First-principles data

Q: What does DFT (PBEsol) give for monoclinic SnGe$_5$S$_2$Te$_4$ (Cm, monoclinic) (+1% uniaxial deformation along [100])?
A: The mean atomic volume is 25.0 A^3/atom.

Task: estimate the optPBE-vdW result for rhombohedral ZnMn$_3$Te$_4$ (R3m, rhombohedral) (remark: not the ground state).
Answer: mean atomic volume 31.8 A^3/atom

Task: estimate the PET-MAD-S 1.6 (machine-learned potential) result for cubic N$_2$H$_8$AtCl (F$\bar{4}$3m, cubic).
Answer: mean atomic volume 12.2 A^3/atom

Task: estimate the PBEsol+DMFT result for hexagonal MoAs$_2$ (P6$_3$/mmc, hexagonal) (constrained to the CrAs$_2$ lattice).
Answer: largest persistent d-electron local moment in the paramagnet 0.033 μB, max. instantaneous d moment 1.727 μB and ratio of the quasiparticle effective mass to the band mass 1.060

Q: What does PET-OMAD-S (machine-learned potential) give for orthorhombic TiNb$_2$WN$_4$ (Pmm2, orthorhombic)?
A: The E$_{form}$ is -1.22 eV atom⁻¹.

Q: What does DFT-LDA give for BaCd2PtSi (I4mm)?
A: The density of states within about 0.2 eV of the Fermi energy is 0.456 states/eV per atom.

Q: What does r2SCAN meta-GGA give for Mo2GaC (R3m) (remark: without LO-TO splitting)?
A: The top zone-centre optical mode is 644 cm⁻¹.

Q: What does r2SCAN meta-GGA give for zinc blende Si$_{0.5}$Ge$_{0.5}$ (+3.6% [001] uniaxial strain, lateral dimensions fixed)?
A: The strain energy is 12.49 meV atom⁻¹ and the longitudinal stress in uniaxial tension (+) or compression (−) is 5.139 GPa.

Q: What does AM05 give for Ag (+1.6% [111] uniaxial strain, lateral dimensions fixed)?
A: The bulk resistivity × MFP, basal plane is 8.425 10⁻¹⁶ Ω m², the ρ$_{0λ}$ along c is 8.522 10⁻¹⁶ Ω m², the strain energy is 2.117 meV atom⁻¹ and the longitudinal stress in uniaxial tension (+) or compression (−) is 2.906 GPa.

Task: estimate the DFT (PBEsol) result for rhombohedral Zr$_2$Nb$_5$ (R$\bar{3}$m, rhombohedral).
Answer: density of states within about 0.2 eV of the Fermi energy 1.676 states/eV per atom, G$_{Hill}$ 21.66 GPa, isotropic Young's modulus in the Voigt–Reuss–Hill (VRH) scheme 61.90 GPa, C$_{11}$ 172.8 GPa, C$_{12}$ 137.7 GPa and C$_{13}$ 130.1 GPa

Q: What does DFT (PBEsol) give for ZnVGe (P4/nmm)?
A: The electron-phonon resistivity at 300 K is 33.4 micro-ohm cm.

Q: What does HSE06 hybrid DFT give for trigonal Ni$_2$AgCuIn$_2$ (P3m1, trigonal)?
A: The lowest optical phonon frequency at Γ (imaginary shown as negative) is 79.42 cm⁻¹.

Q: What does DFT (PBEsol) give for orthorhombic TiTaPtAl$_5$ (Pmm2, orthorhombic) (remark: without LO-TO splitting)?
A: The top zone-centre optical mode is 376 cm⁻¹.

Task: estimate the HSE06 hybrid DFT result for hexagonal ordered Na$_{0.5}$Li$_{0.5}$O (P$\bar{6}$m2, hexagonal).
Answer: calculated band gap E$_g$ 3.86 eV

Task: estimate the MACE-MPA-0 (machine-learned potential) result for cubic PbZn$_3$S$_4$ (P$\bar{4}$3m, cubic).
Answer: lowest optical phonon frequency at Γ (imaginary shown as negative) 46.46 cm⁻¹

Task: estimate the r²SCAN+D4 result for orthorhombic CaIn$_2$O$_4$ (Cmcm, orthorhombic).
Answer: mean atomic volume 12.6 A^3/atom

Measurements on unstrained MgSiP2 (chalcopyrite, I-42d) find a band gap of 2.34 eV (UV-vis-NIR transmittance).
Task: estimate the HSE06 hybrid DFT result for chalcopyrite MgSiP$_2$ (+0.75% shear, axes [100] and [001]).
Answer: calculated minimum direct band gap 1.994 eV

Task: estimate the DFT-LDA result for TaReS2Se2 (P3m1) (remark: doubtful: it includes the strain energy of another functional's geometry).
Answer: E$_{form}$ -0.67 eV atom⁻¹

Task: estimate the PET-OMat-S (machine-learned potential) result for tetragonal Hf$_2$Zr$_3$Zn (P4/mmm, tetragonal) (remark: without LO-TO splitting).
Answer: top zone-centre optical mode 177 cm⁻¹

Task: estimate the MACE-MPA-0 (machine-learned potential) result for tetragonal MgLiCuSnS$_4$ (I$\bar{4}$, tetragonal).
Answer: B$_0$ 47 GPa

Q: What does rVV10 give for SnS2 (R-3m) (+4.5% uniaxial strain along [1-100])?
A: The strain energy is 13.77 meV atom⁻¹ and the longitudinal stress in uniaxial tension (+) or compression (−) is 4.043 GPa.

Q: What does SevenNet-l3i5 (machine-learned potential) give for monoclinic Ba$_2$Zn$_3$CdO$_6$ (C2, monoclinic)?
A: The mean atomic volume is 14.7 A^3/atom.

Q: What does HSE06 hybrid DFT give for trigonal Mg$_3$Cd$_3$Se$_5$Te (P3m1, trigonal) (-1.6% uniaxial deformation along [0001]) (remark: without LO-TO splitting)?
A: The top zone-centre optical mode is 313 cm⁻¹.

Q: What does DFT (PBEsol) give for monoclinic Sc$_2$LaBiO$_6$ (Cc, monoclinic)?
A: The mean bond length at the Bi site for 4-fold coordination is 2.299 Å and the mean bond length at the La site for 4-fold coordination is 2.412 Å.